Within r2SCAN+rVV10, Ca2Bi in P-62m is found to have a mean atomic volume of 32.5 Å³/atom. Experiment gives Ca2Bi (I4/mmm) a volume of 30.71 Å³/atom (diffraction).
Mn3Ni2Cu4Al3 in P-3m1 was studied in r2SCAN, where its mean atomic volume equals 12.6 Å³/atom.
TlBiTe2 in P-3m1 was studied in r2SCAN+rVV10, where its mean atomic volume equals 35.3 Å³/atom.
Na3Fe5O8 in P-4 was studied in r2SCAN, where its mean atomic volume equals 12.7 Å³/atom.
Within r2SCAN+rVV10, Li2MnN2H2 in Ibam is found to have a mean atomic volume of 8.5 Å³/atom.
Within HSE06, BaCaLu2O5 in Cmcm is found to have a mean atomic volume of 14.9 Å³/atom.
BeSbF5 in P2_1/c was studied in r2SCAN+rVV10, where its mean atomic volume equals 13.8 Å³/atom.
LiTlO in R-3m was studied in r2SCAN+rVV10, where its mean atomic volume equals 15.2 Å³/atom.
LuAcBe2Si2 in P6_3/mmc was studied in r2SCAN, where its mean atomic volume equals 19.1 Å³/atom.
ZrFeB in P4/nmm was studied in PBE, where its mean atomic volume equals 12.7 Å³/atom.
Within r2SCAN+rVV10, Cd4BeSe5 in I-4 is found to have a mean atomic volume of 25.6 Å³/atom.
Nb2O5 in C2/m was studied in r2SCAN, where its mean atomic volume equals 13.4 Å³/atom. Experimentally, it has a volume of 14.64 Å³/atom (diffraction).
Within r2SCAN+rVV10, K2Tl8Se5 in C2 is found to have a mean atomic volume of 31.1 Å³/atom.
Within HSE06, TiNF in P4/nmm is found to have a mean atomic volume of 12.3 Å³/atom.
Within r2SCAN+rVV10, RbZn4SiSb2 in P4/mmm is found to have a mean atomic volume of 23.8 Å³/atom.
Within r2SCAN, KFe3SiO7 in Cm is found to have a mean atomic volume of 13.6 Å³/atom.
TiMnPd in P4/nmm was studied in r2SCAN, where its mean atomic volume equals 15.3 Å³/atom.
Within r2SCAN+rVV10, SrGa2Se4 in I422 is found to have a mean atomic volume of 26.4 Å³/atom.
Within r2SCAN, Ag2BaGeTe4 in I222 is found to have a mean atomic volume of 33.2 Å³/atom.
Within r2SCAN, Ba2NiTiO6 in R-3m is found to have a mean atomic volume of 12.8 Å³/atom.
KPbNbTcO6 in P4/nmm was studied in r2SCAN+rVV10, where its mean atomic volume equals 12.6 Å³/atom.
Within r2SCAN, KAg3S2 in P-3m1 is found to have a mean atomic volume of 27.4 Å³/atom.
ordered Cd0.5Zn0.5Cl2 in P2/m was studied in r2SCAN+rVV10, where its mean atomic volume equals 24.6 Å³/atom.
Fe2O3(OH) in P-1 was studied in r2SCAN+rVV10, where its mean atomic volume equals 9.3 Å³/atom.